Simulation summary

According to LDA, tetragonal B2TaNbO8 [#119] (+1% [110] uniaxial strain) has a V/N of 8.7 Å^3/atom.
At the r²SCAN level, IrPt2PdSi4 [Pm] (-1% biaxial strain in the (001) plane) shows a cell length a of 5.468 Å, a lattice constant b of 3.526 Å, a c-axis length of 6.064 Å, a mass per unit volume of 11.38 g/cm^3, an average nearest-neighbor distance of 2.406 Å and a shortest Pd–X distance (X in the first shell) of 2.406 Å.
According to LDA, trigonal Al3NPAs [#156] (+1.2% [0001] uniaxial strain) has a V/N of 17.3 Å^3/atom.
At the r²SCAN level, cubic NbN shows a V/N of 10.7 Å^3/atom. As measured, it has a volume of 10.57 Å³/atom (diffraction).
At the PET-OMat-S (machine-learned potential) level, RuO2 [P42/mnm] (at 3 GPa) (remark: without LO-TO splitting) shows a top zone-centre optical mode of 687 cm⁻¹. Measurements on RuO2 (rutile, P42/mnm) at ambient pressure find a highest zone-centre phonon of 716 cm⁻¹ (single crystal, B2g, highest of Raman-active modes only, Raman scattering).
At the PBEsol level, monoclinic ordered Sn0.75Ge0.25O2 [#3] (remark: doubtful) shows a hole effective mass (harmonic mean over directions) of 2.401 m_0.
According to PET-OMAD-S (machine-learned potential), Cu has a V/N of 11.3 Å^3/atom. Experimentally, it has a volume of 11.81 Å³/atom (diffraction).
According to HSE06@PBE, SiO2 [P6322] (+2.4% biaxial strain in the (0001) plane, other dimensions held) has a computed minimum direct band gap of 7.177 eV. Measurements on unstrained SiO2 (P42/mnm) find an optical gap of 8.75 eV (single crystal, 290 K, optical absorption threshold).
At the PET-OMAD-S (machine-learned potential) level, rock-salt GeS [Fm-3m] shows a V/N of 19.0 Å^3/atom. When GeS (Pnma) is measured, the volume is 20.48 Å³/atom (diffraction).
According to MACE-MPA-0 (machine-learned potential), rhombohedral Sc2TiLaO6 [#155] (remark: without LO-TO splitting) has a top zone-centre optical mode of 663 cm⁻¹.
According to PBE, monoclinic SnZnO3 [#12] (remark: doubtful) has a hole effective mass (harmonic mean over directions) of 2.886 m_0.
At the PBE+U level, Ba3Cr2O6 [I4/mmm] shows a V/N of 15.9 Å^3/atom.
At the PBEsol level, tetragonal Al5Rh2Ru3 [#123] (biaxially strained by +2% in the (100) plane, cell otherwise fixed) shows a ΔE vs. the undeformed cell of 15.65 meV/atom and an average in-plane stress (tensile positive) of 9.070 GPa.
At the PBE level, tetragonal NbLaO4 [#115] (remark: doubtful) shows an electron effective mass m* of 0.68 m_0.
At the SevenNet-l3i5 (machine-learned potential) level, hexagonal NiRhCo2P2 [#189] shows a V/N of 11.6 Å^3/atom.
According to TPSS, CoNiSi2 [Pmm2] has a magnetization M of 0.09 μB/atom.